Computed values

Compound & Space group & Case & measured & Method & Result \\
\hline
ordered Cd0.5Zn0.5Rh & Fm-3m & - & - & hybrid DFT (HSE06) & polycrystalline Poisson's ratio ν (Hill average) 0.331; longitudinal sound speed in the polycrystalline material 4.809 km/s; isotropic aggregate VS 2.415 km/s; θD from the mean sound velocity 327.5 K \\
Cu4RuTa & F-43m & - & - & DFT (PBEsol) & polycrystalline Poisson's ratio ν (Hill average) 0.330; longitudinal sound speed in the polycrystalline material 5.345 km/s; isotropic aggregate VS 2.694 km/s; θD from the mean sound velocity 388.6 K \\
ordered RbMg0.5Cd0.5F3 & Fm-3m & - & - & DFT (PBEsol) & polycrystalline Poisson's ratio ν (Hill average) 0.288; longitudinal sound speed in the polycrystalline material 4.934 km/s; isotropic aggregate VS 2.693 km/s; θD from the mean sound velocity 361.8 K \\
Ba2GaNbO6 & Fm-3m & - & - & DFT (PBEsol) & polycrystalline Poisson's ratio ν (Hill average) 0.272; longitudinal sound speed in the polycrystalline material 6.467 km/s; isotropic aggregate VS 3.622 km/s; θD from the mean sound velocity 511.4 K \\
ZnNiRuSc & Pmmm & - & - & DFT (PBEsol) & polycrystalline Poisson's ratio ν (Hill average) 0.312; longitudinal sound speed in the polycrystalline material 5.567 km/s; isotropic aggregate VS 2.912 km/s; θD from the mean sound velocity 404.8 K \\
AuSr2As & Fm-3m & - & - & DFT (r2SCAN) & polycrystalline Poisson's ratio ν (Hill average) 0.248; longitudinal sound speed in the polycrystalline material 3.548 km/s; isotropic aggregate VS 2.055 km/s; θD from the mean sound velocity 224.7 K \\
rock-salt SrSe & Fm-3m & - & - & DFT (PBEsol) & polycrystalline Poisson's ratio ν (Hill average) 0.235; longitudinal sound speed in the polycrystalline material 4.262 km/s; isotropic aggregate VS 2.508 km/s; θD from the mean sound velocity 267.1 K \\
In5Mg3Au4 & P-43m & - & - & DFT (PBEsol) & polycrystalline Poisson's ratio ν (Hill average) 0.345; longitudinal sound speed in the polycrystalline material 3.497 km/s; isotropic aggregate VS 1.703 km/s; θD from the mean sound velocity 202.2 K \\
Li7Ni & Fm-3m & - & - & DFT (PBEsol) & polycrystalline Poisson's ratio ν (Hill average) 0.320; longitudinal sound speed in the polycrystalline material 4.954 km/s; isotropic aggregate VS 2.550 km/s; θD from the mean sound velocity 338.8 K \\
Sr2NiCuSb2 & P-6m2 & - & - & DFT (PBEsol) & polycrystalline Poisson's ratio ν (Hill average) 0.267; longitudinal sound speed in the polycrystalline material 4.114 km/s; isotropic aggregate VS 2.318 km/s; θD from the mean sound velocity 263.0 K \\
A15 Nb3Sb & - & pressure: 2 GPa & Nb3Sb (Pm-3n) at ambient pressure: Debye temperature = 345 K (by calorimetry) & DFT (PBEsol) & polycrystalline Poisson's ratio ν (Hill average) 0.294; longitudinal sound speed in the polycrystalline material 5.867 km/s; isotropic aggregate VS 3.168 km/s; θD from the mean sound velocity 403.6 K \\
zinc-blende MgSe & F-43m & - & - & DFT-LDA & polycrystalline Poisson's ratio ν (Hill average) 0.362; longitudinal sound speed in the polycrystalline material 4.606 km/s; isotropic aggregate VS 2.144 km/s; θD from the mean sound velocity 244.8 K \\
CaSiF6 & Fm-3m & - & - & DFT (PBEsol) & polycrystalline Poisson's ratio ν (Hill average) 0.318; longitudinal sound speed in the polycrystalline material 6.564 km/s; isotropic aggregate VS 3.388 km/s; θD from the mean sound velocity 455.3 K \\
Pd7Y & Fm-3m & - & - & DFT (PBEsol) & polycrystalline Poisson's ratio ν (Hill average) 0.356; longitudinal sound speed in the polycrystalline material 4.681 km/s; isotropic aggregate VS 2.213 km/s; θD from the mean sound velocity 296.9 K \\
Ba2TaSnO6 & Fm-3m & - & - & hybrid DFT (HSE06) & polycrystalline Poisson's ratio ν (Hill average) 0.292; longitudinal sound speed in the polycrystalline material 5.615 km/s; isotropic aggregate VS 3.045 km/s; θD from the mean sound velocity 411.0 K \\
SrTiF6 & Fm-3m & - & - & DFT (PBEsol) & polycrystalline Poisson's ratio ν (Hill average) 0.335 \\
Ru6Ti2B & Fm-3m & - & - & DFT (PBEsol) & polycrystalline Poisson's ratio ν (Hill average) 0.318; longitudinal sound speed in the polycrystalline material 6.516 km/s; isotropic aggregate VS 3.366 km/s; θD from the mean sound velocity 474.6 K \\
TaTi3N & Pm-3m & - & - & N12 & polycrystalline Poisson's ratio ν (Hill average) 0.300; longitudinal sound speed in the polycrystalline material 6.150 km/s; isotropic aggregate VS 3.286 km/s; θD from the mean sound velocity 453.3 K \\
ordered Ge0.125Si0.875C & F-43m & - & - & vdW-DF2 & polycrystalline Poisson's ratio ν (Hill average) 0.130; theoretical Vickers hardness (Hv, empirical model) 27.25 GPa; longitudinal sound speed in the polycrystalline material 11.14 km/s; isotropic aggregate VS 7.264 km/s; θD from the mean sound velocity 1063 K \\
Cs2KIrBr6 & Fm-3m & - & - & AM05 & polycrystalline Poisson's ratio ν (Hill average) 0.306; longitudinal sound speed in the polycrystalline material 2.244 km/s; isotropic aggregate VS 1.186 km/s; θD from the mean sound velocity 119.7 K \\
antiperovskite SnSc3C & - & - & - & PET-OMAD-S (machine-learned potential) & polycrystalline Poisson's ratio ν (Hill average) 0.183; longitudinal sound speed in the polycrystalline material 6.600 km/s; isotropic aggregate VS 4.111 km/s; θD from the mean sound velocity 514.9 K \\
SnCuMgLi & F-43m & - & - & hybrid DFT (HSE06) & polycrystalline Poisson's ratio ν (Hill average) 0.271; longitudinal sound speed in the polycrystalline material 4.404 km/s; isotropic aggregate VS 2.470 km/s; θD from the mean sound velocity 319.6 K \\
MgTiF6 & Fm-3m & - & - & DFT-LDA & polycrystalline Poisson's ratio ν (Hill average) 0.328; longitudinal sound speed in the polycrystalline material 7.255 km/s; isotropic aggregate VS 3.667 km/s; θD from the mean sound velocity 512.1 K \\
VRb3O4 & P-43m & - & - & vdW-DF & polycrystalline Poisson's ratio ν (Hill average) 0.421; longitudinal sound speed in the polycrystalline material 3.567 km/s; isotropic aggregate VS 1.318 km/s; θD from the mean sound velocity 155.3 K \\